DFT results

Calculations on a two-dimensional (2D) nanosheet of ZnIn2S4 (isotropic in-plane strain of -1.2%) with GGA-PBE (remark: doubtful) yield an E_vac − EF of 4.28 eV.
Calculations on cubic LaCoO3 (at 2.5 GPa) with r²SCAN (remark: doubtful) yield a maximum site-projected spin moment of 1.522 μ_B.
With PET-OMat-S (machine-learned potential), we obtain for In3GaAl2N6 (P3m1) (0% unlike-species pairs, P3m1 ordering) a formation enthalpy of -0.45 eV atom⁻¹.
With PET-MAD-S 1.6 (machine-learned potential), we obtain for NbTi3O8 (C2/m) an average volume per atom of 10.8 Å3/atom.
Calculations on Fe (Im-3m) (relaxed from bcc) with TPSS yield a net magnetic moment μ of 2.19 μB per atom. Measurements on Fe (Im-3m) find a saturation moment per atom of 2.22 μB (bulk).
With PBE+D2, we obtain for ScSbSe2Te (R3m) a CBM effective mass of 0.54 m_e.
Calculations on ideal β-cristobalite GeO2 (Fd-3m) with GW (G₀W₀@PBEsol) yield a theoretical minimum vertical band gap of 6.093 eV. Measurements on GeO2 (rutile, P42/mnm) find a band gap of 4.6 eV.
With GGA-PBE, we obtain for B2NP (Cm) ((001) in-plane biaxial strain of +1.5%, no out-of-plane cell relaxation) (remark: doubtful) a CBM effective mass of 0.47 m_e.
With LDA, we obtain for Y2O3 (P21/m) (biaxially strained by +0.75% in the (010) plane) an average volume per atom of 13.2 Å3/atom. In experiments on unstrained Y2O3 (Ia-3), the volume is 14.90 Å³/atom (295 K, diffraction).
Calculations on rutile HfO2 (P42/mnm) (+3% uniaxial strain along [110]) with GGA-PBEsol (remark: without LO-TO splitting) yield a top zone-centre optical mode of 777 cm-1. In the lab, unstrained HfO2 (P21/c) shows a highest zone-centre phonon of 773 cm⁻¹ (Raman scattering).
With SCC-DFTB (tight binding), we obtain for R8 Si (R-3) (+1% uniaxial strain along [0001], other dimensions held) (remark: without LO-TO splitting) a top zone-centre optical mode of 481 cm-1. As measured, unstrained Si (Fd-3m) has a highest zone-centre phonon of 523 cm⁻¹ (298 K, Raman scattering).
With PBE+D4+SOC, we obtain for Se (P3121) a theoretical bandgap of 0.33 eV. Measurements on Se (hexagonal, P3121) find a band gap of 1.74 eV (300 K, direct).
Calculations on SD-Li2PNO2 (biaxially strained by +2% in the (010) plane) with r²SCAN yield a theoretical minimum vertical band gap of 6.327 eV.
With PET-OMat-S (machine-learned potential), we obtain for MnFePt2Ni4 (Pmmm) a bulk modulus B0 of 156 GPa.
Calculations on Ni3CdGe4S8 (Pm) with PW91 yield a net magnetic moment μ of 0.08 μB per atom.
Calculations on ZnSe (P6422) with GGA-PBEsol yield a theoretical bandgap of 0.63 eV. Measurements on ZnSe (phase not stated) find a band gap of 2.8 eV (77 K).
Calculations on NaCl-type RbBr with PET-OMat-S+D3(BJ) (machine-learned potential) (remark: without LO-TO splitting) yield a top zone-centre optical mode of 87 cm-1. Experimentally, RbBr (Fm-3m) has a highest zone-centre phonon of 88 cm⁻¹ (film, far-infrared transmission).
Calculations on a two-dimensional (2D) nanosheet of Bi2Te3 (uniaxial strain of +2% parallel to the shortest primitive vector) with GLLB-SC yield a CBM effective mass of 0.11 m_e.
With GGA-PBE, we obtain for Cu3Au-type Pt3In ((111) in-plane biaxial strain of +1.6%, no out-of-plane cell relaxation) a DOS at the Fermi level of 0.899 states/eV per atom, an average Fermi velocity of 3.603 10⁵ m/s, an E(ε) − E(0) of 11.71 meV/atom and an average in-plane stress (tensile positive) of 6.552 GPa.
With GGA-PBEsol, we obtain for TiSi3C3Sn (P3m1) an electronic density of states near the Fermi level (within about 0.2 eV) of 0.360 states/eV per atom, a spin polarization near the Fermi level of 33.62 % and a maximum site-projected spin moment of 0.168 μ_B.
Calculations on HfTi2TaSi4 (Pmmm) with MACE-MPA-0 (machine-learned potential) (remark: without LO-TO splitting) yield a top zone-centre optical mode of 371 cm-1.
Calculations on Hg2SeTe (R3m) (-1% strain applied along the [0001] axis) with GGA-PBE yield an average volume per atom of 33.6 Å3/atom.
Calculations on GaVAs2I2 (Cm) with PBE+D3(BJ) yield a volumetric mass density of 5.679 g/cm^3, an average nearest-neighbor distance of 2.569 Å, a lattice parameter along the a axis of 14.89 Å, a lattice parameter b of 3.696 Å, a unit-cell parameter c of 5.876 Å and a conventional unit-cell parameter β of 108.5 deg.
Calculations on In2PAs (I-42d) (biaxially strained by +1.6% in the (100) plane) with GGA-PBEsol yield an average volume per atom of 27.1 Å3/atom.
With GGA-PBE, we obtain for La2FeAlO6 (I4/m) ((110) in-plane biaxial strain of +3%, no out-of-plane cell relaxation) (remark: doubtful: the cells may be in different spin or electronic states, so their differences needn't come from the stated change) a net magnetic moment μ of 0.50 μB per atom.
Calculations on La2ScAlO6 (R-3) with GGA-PBEsol yield a theoretical minimum vertical band gap of 4.336 eV.
Calculations on Zr3Si3N8 (P-6) with PET-OMAD-S+D3(BJ) (machine-learned potential) yield an elastic tensor component C44 of 13.12 GPa and a Hill-averaged Poisson ratio of 0.386.
Calculations on Li2CoTiO4 (P-1) with rigid-ion Morse (force field) yield a GH of 69.40 GPa, an E_VRH of 177.2 GPa, a maximum zone-centre vibrational frequency of the computational cell of 777.3 cm-1 and a configurational energy (C2/m ordering taken as zero) of -23.48 meV/atom.
Calculations on TaNb2VN4 (R3m) with LDA yield an electronic density of states near the Fermi level (within about 0.2 eV) of 0.605 states/eV per atom.
With HSE06@PBE, we obtain for beta-NaFeO2-type MgSiN2 (uniaxially strained by +2% along [100], zero transverse strain) a theoretical minimum vertical band gap of 5.581 eV. Experiment gives MgSiN2 (Pna21) a smallest direct gap of 6.35 eV (film, optical transmittance).
Calculations on FeVO4 (Cmcm) with WC yield a net magnetic moment μ of 0.79 μB per atom.
With GGA-PBE, we obtain for CdTe (P6422) a theoretical bandgap of 0.18 eV. When CdTe (phase not stated) is measured, the band gap is 1.5 eV (rounded value).